Computed values

| compound | space group | functional | remark | result | measured |
|---|---|---|---|---|---|
| Cr2C (chromium carbide) | Pnnm | GGA-PBEsol | - | density 6.76 g/cm³; energy above competing phases 22 meV/atom; states at Fermi level 0.87 per eV per atom | - |
| SrNb8O14 (strontium niobium oxide) | Pbam | r2SCAN, at 300 K with vibrations | - | volume at 300 K with vibrations by r2SCAN 12.42 Å³ per atom | volume 12.34 Å³/atom (diffraction) |
| Ge2AsTe6 (22-1) | C2/c | RPBE | relaxed again to a c axis 7% longer than its try's | adsorption energy of H by RPBE 0.06 eV | - |
| LiTa11Si24 (lithium tantalum silicide) | C2 | GGA-PBEsol | - | net magnetic moment 0.00 μB per atom | - |